Crystal, Symmetry, Functional, Remark, Magnetization M [μB per atom], lab value
Sn12RhGe2AsO32, Fmmm, HSE06, -, 0.0, -
LiKS, P4/nmm, HSEsol, -, 0.0, -
ZrHf2O5S, P2_1/c, r2SCAN+rVV10, -, 0.0, -
Sn8Zn8Cu15LiOTe7Se24, P1, HSEsol, -, 0.0, -
Sb2TeS2, R3m, r2SCAN+rVV10, -, 0.0, -
PdTe3, P2/m, r2SCAN+rVV10, -, 0.0, -
Y3Rb2BO4N2, R-3m, r2SCAN, -, 0.0, -
In31GdO48, P2, r2SCAN, the magnetic order is undecided, 0.1, -
SnIr3Sc4, P4/mmm, PBEsol, -, 0.0, -
PtNa2Se2, Cmc2_1, r2SCAN, -, 0.0, -
Cd8V16C11, R-3m, r2SCAN, -, 0.0, -
RhRu, C2/m, r2SCAN, -, 0.0, -
Zn8Se8O33, P1, HSE06, -, 0.0, -
ReGe2, C2/m, LDA, -, 0.0, -
Sn2Ga2Zn3SiN8, Pc, r2SCAN, -, 0.0, -
MnMgO4, P-1, r2SCAN, -, 0.2, -
Pt3Ce, Pm-3m, PBEsol, -, 0.0, -
CsCaPO4, I-4, r2SCAN, -, 0.0, -
GdNi3, P3m1, r2SCAN, -, 1.6, "GdNi3 (R-3m): saturation moment per atom = 1.655 μB (polycrystal, 2 K, SQUID hysteresis loops)"
Cu4BiAg2O8, I4/mmm, r2SCAN, -, 0.1, -
Sm2MnScO6, P21/c, r2SCAN+U, 4f moments left out, 0.0, -
CsBa7Cu4As7O32S, Pm, r2SCAN+U, -, 0.0, -
Al2BeO4, R-3, r2SCAN, -, 0.0, -
Mo2TaC3, P-62m, r2SCAN, -, 0.0, -
MnHAsO4·H2O, P2_1, r2SCAN+U+rVV10, -, 0.0, -
BaMg3Al2Si2O10F2, P-1, r2SCAN, -, 0.0, -
TaHfLaO6, Pna2_1, r2SCAN+rVV10, -, 0.0, -
Ti26La4N39, P-1, r2SCAN, -, 0.0, -
Tc3Re, P6_3/mmc, r2SCAN, -, 0.0, -
Rh2AgF7, Imma, r2SCAN, -, 0.0, -
Al4NiFeMn2, C2/m, r2SCAN, -, 0.0, -
Zn2AlO5B, Pbam, r2SCAN, -, 0.0, -